t-HfO₂ (ε_[001] = -1%, uniaxial) was studied in PBE0@PBE, where its theoretical bandgap energy equals 7.11 eV. Experimentally, unstrained HfO2 (P21/c) has a band gap of 5.9 eV.
Within LDA, ZrSi2O6 in C222 is found to have a theoretical bandgap energy of 4.82 eV.